DFT results

Ba2GaSe4 [P21/c]; GGA-PBEsol; average volume per atom: 29.6 Å³/atom
AgI [F-43m, no. 216]; r2SCANh (remark: of the electrons alone, at long wavelengths); index of refraction: 2.09; double refraction: 0.000; vs measured: refractive index 2.22 (sphalerite, at 589 nm); AgI (iodyrite, P63mc): size of the birefringence 0.01 (single crystal, at 589 nm)
rock-salt NaF; RPBE; zone-center transverse-optic mode frequency ωTO: 197 cm^-1; vs measured: zone-centre TO phonon 244 cm⁻¹ (cubic)
cubic perovskite LiBaF3; r2SCAN0 (remark: of the electrons alone, at long wavelengths); index of refraction: 1.54; double refraction: 0.000; vs measured: refractive index 1.5 (at 589 nm)
TaCl4 [C2/m, no. 12]; PBE+D3; formation energy per atom: -1.43 eV/atom; vs measured: formation enthalpy -705 kJ/mol (monoclinic, 298 K)
CuNb3O8 [P21/c]; B3LYP; average volume per atom: 12.2 Å³/atom; vs measured: volume 11.67 Å³/atom (diffraction)
K3CdB5O10 [P21/c, no. 14]; rev-vdW-DF2; formation energy per atom: -2.34 eV/atom
BaEu2ZnO5 [Pnma, no. 62]; HSE06+D3 (remark: in its own antiferromagnetic order); net spin moment: 0.00 μB/atom
O3-LiVO2; BLYP; unit cell dimension a: 2.911 Å; cell parameter along the c axis: 14.966 Å; vs measured: a = 2.84, c = 14.7 Å (α-NaFeO2 type)
Sc2Co [I4/mcm, no. 140]; optB86b-vdW; average volume per atom: 18.1 Å³/atom; vs measured: volume 19.04 Å³/atom (diffraction)
TlBiS2 [R-3m], on the r2SCAN+rVV10 structure; HSE06 with spin-orbit coupling; calculated Eg^dir: 0.26 eV; vs measured: band gap 0.4 eV
AlB2-type CrB2; HSEsol; spin magnetic moment μS on the chromium atom: 2.27 μB; vs measured: ordered moment 0.5 μB (for Cr, in a cycloidal order, by neutron scattering, on a very thin sample)